Calculated properties

Crystal	Symmetry	System	experiment	Method	Remark	Result
tetragonal Ga5CoLa	P4/mmm	-	-	GGA-PBEsol	-	volume 18 Å³ per atom
orthorhombic Li2O (dilithium oxide)	Pnma	uniaxially strained by +0.75% along [001]	-	mBJ	-	theoretical smallest direct gap 8.036 eV
triclinic C2H18CdN2O12S2	P-1	-	volume 9.09 Å³/atom (293 K, diffraction)	r²SCAN+D3(BJ)	-	volume 9 Å³ per atom
triclinic C12H14MnN4O14	P-1	under an applied pressure of 1.5 GPa	-	rVV10	doubtful; without LO-TO splitting	highest zone-center phonon frequency 3545 cm⁻¹
SrEu4Ag5	P4/mmm	on the lattice of SrCa4Ag5	-	r²SCAN	-	elastic Debye temperature 175.9 K
orthorhombic RuCoTi2Ge2	Pmc21	-	-	LDA	-	volume 14 Å³ per atom
hexagonal tantalum diboride	-	-	-	GGA-PBEsol	-	density of states within about 0.2 eV of the Fermi level 0.327 states/eV per atom; mean Fermi velocity 8.884 10⁵ m/s
CaSb2RuO6	R3	-3% uniaxial strain along [0001]	-	r²SCAN	-	density of states within about 0.2 eV of the Fermi level 0.224 states/eV per atom; spin polarisation near the Fermi level -99.91 %; largest spin moment on one atom 1.410 μB